Computed values

formula & space group & case & measured & theory & remark & result \\
\hline
CsCl-type RhIn & - & (110) in-plane biaxial strain of +0.8% & unstrained RhIn (Pm-3m): volume = 16.32 Å³/atom (diffraction) & OFR2 & - & atomic volume 16.4 Å3/atom \\
Pt2PdGa & P4/mmm & - & - & PET-OMat-S (machine-learned potential) & without LO-TO splitting & maximum zone-center phonon frequency (no LO-TO splitting) 214 1/cm \\